Simulation summary

WC run on Sr₂CaIn₂As₄ (110) surface (C2/m), t_film = 8.1 Å finished: EA = 4.0 eV
r2SCAN+SOC run on Sc₂RuAl₃ (P6₃/mmc), cadmium on the aluminum site, dopant: Cd, 5.56% (remark: doubtful: the average over energy may be far from the value at the Fermi level itself, and can even change the other way) finished: electronic DOS in a window of about ±0.4 eV centered on the Fermi energy = 0.580 states/eV per atom
HSE run on Ag₄Al₇ (P1), neutral aluminum on the silver site (site 3 of 4), 33-atom host supercell, Al-rich regime (remark: doubtful: it includes the strain energy of another functional's geometry) finished: defect formation enthalpy ΔH_f = 0.1 eV
HSE run on Sc₃CoAg₂ (Cmmm) (remark: doubtful: it includes the strain energy of another functional's geometry) finished: E_f = -0.2 eV per atom
HSE03 run on L21 TiFe₂Si (110) surface, t_film = 8.0 Å finished: calculated bandgap energy = 0.0 eV; vs experiment: TiFe2Si (full Heusler L2_1, Fm-3m): band gap = 0.4 eV (film, 300 K, optical absorption)
HSE run on MgSiO₃ post-perovskite, silver on the magnesium site, substituted fraction x = 1/12 finished: a-axis length = 2.681 Å, unit cell dimension b = 9.164 Å, c = 6.692 Å, average nearest-neighbor distance at the 8-coordinate dopant site = 2.278 Å, relative variation of the volume per atom = 1.651 %
r²SCAN run on MgHgZn₂Te₂Se₂ (P1) finished: K_0 = 50 GPa
GGA-PBEsol run on Ti₃Ta₂Al₂C₃ (R3m), neutral carbon vacancy defect (site 3 of 3), 40-atom supercell, referenced to the pure elements finished: defect formation enthalpy ΔH_f = 3.3 eV
OFR2 run on HgZn2Se3 (Cc) finished: directionally averaged hole effective mass (harmonic mean) = 0.139 m_0
PBEsol0 run on tetragonal Cu₂CdGeSe₄ (remark: doubtful) finished: calculated widest band gap in the vicinity of the Fermi level = 1.325 eV; vs experiment: band gap = 1.29 eV (stannite, 300 K, indirect)
r²SCAN run on Sr₄Ag₃AuBi₄ (P4̄3m) finished: ρ_calc = 7.742 g cm⁻³, ⟨d_NN⟩ = 3.080 Å, a-axis length = 7.154 Å, mean Au–neighbor distance (8 nearest neighbors) = 3.088 Å, mean Ag–neighbor distance (8 nearest neighbors) = 3.101 Å
GGA-PBEsol run on BaZn₂Sb₂, (100)-cut slab, film thickness ~13 Å, plane indexed on the ordered lattice finished: workfunction = 3.7 eV
DFT-LDA run on α-As₂Se₃, gallium on the arsenic site (site 1 of 2), substituted fraction x = 1/16 (remark: doubtful: it includes the strain energy of another functional's geometry) finished: ΔE_sub = -0.5 eV
DFT-LDA run on rutile GeO2 (P42/mnm) finished: calculated lowest direct bandgap = 1.579 eV; vs experiment: band gap = 4.68 eV (rutile, 10 K, optical absorption)
HSE run on Pd₂Sn (Pnma), bismuth on the tin site, substituted fraction x = 1/8 finished: electronic DOS in a window of about ±0.4 eV centered on the Fermi energy = 0.292 states/eV per atom
vdW-DF2 run on Fe₃Ga (Pm3̄n), neutral gallium vacancy defect, 32-atom host supercell, Ga-rich regime (remark: doubtful: it includes the strain energy of another functional's geometry) finished: defect formation enthalpy ΔH_f = 1.7 eV
SevenNet-l3i5 (machine-learned potential) run on BeGaSiN₃ (Cc) finished: K_0 = 206 GPa
PBEsol+DMFT run on WPt2Ni (I4/mmm), (100) surface, 3.8 Å film finished: maximum PM-phase persistent d-shell moment = 0.230 μB, largest unscreened (instantaneous) d-shell local moment = 1.054 μB, mass enhancement m*/m = 1.271
PET-MAD-S 1.6 (machine-learned potential) run on YIrGe (Pnma) finished: E_f = -1.0 eV per atom
DFT-LDA run on PdNiCuIn₂ (P3m1), neutral copper on the palladium site (next to 3 Cu, 5 In and 3 Ni), simulation box of 30 atoms finished: electronic DOS in a window of about ±0.4 eV centered on the Fermi energy = 0.485 states/eV per atom
GGA-PBEsol run on In₃As₂Sb (Cmc2₁), lead on the indium site (site 3 of 3), dopant: Pb, 16.7% finished: calculated HOMO-LUMO gap = 0.000 eV
HSE run on AgInSe2 (R3m), (11-20) surface, 8.6 Å film finished: calculated lowest direct bandgap = 1.536 eV; vs experiment: bulk AgInSe2 (I-42d): band gap = 1.19 eV (optical transmission edge)
r²SCAN run on Ag₃ZnIn₈ (111) surface (Pm3̄m), t_film = 11.3 Å finished: ⟨d_NN⟩ = 2.829 Å, slab thickness between the outermost nuclei = 9.530 Å, shortest interatomic distance d_min = 2.814 Å
HSE run on Sc₂PtPd (Fm3̄m), neutral palladium on the scandium site, simulation box of 32 atoms finished: electronic DOS in a window of about ±0.4 eV centered on the Fermi energy = 0.464 states/eV per atom
GGA-PBEsol run on Ga₂S₅ (I4/m) (remark: doubtful) finished: directionally averaged hole effective mass (harmonic mean) = 0.754 m_0
r2SCAN+D3(BJ) run on NaHgPO₄ (Cmcm), fluorine on the oxygen site (site 2 of 2), substituted fraction x = 1/16 finished: ΔE_sub = 0.2 eV
HSE run on TaAs₂ (101) surface (I4/mmm), t_film = 9.5 Å finished: workfunction = 4.9 eV
GGA-PBEsol run on Nb₅B₂As (Fmmm), neutral boron self-interstitial, 32-atom supercell, referenced to the pure elements finished: defect formation enthalpy ΔH_f = 2.3 eV
r²SCAN run on LaRh2P2 (P3221), neutral La vacancy, 30-atom cell finished: electronic DOS in a window of about ±0.4 eV centered on the Fermi energy = 0.463 states/eV per atom
HSE run on In₂Te (001) surface (C2/m), t_film = 18.5 Å finished: calculated bandgap energy = 0.0 eV
optPBE-vdW run on PbBiO2F (P21/m), In substituting for Pb, 1 in 6 (remark: doubtful: it includes the strain energy of another functional's geometry) finished: ΔE_sub = 0.7 eV
SOGGA run on Ag₂AlF₅ (Immm) finished: directionally averaged hole effective mass (harmonic mean) = 5.332 m_0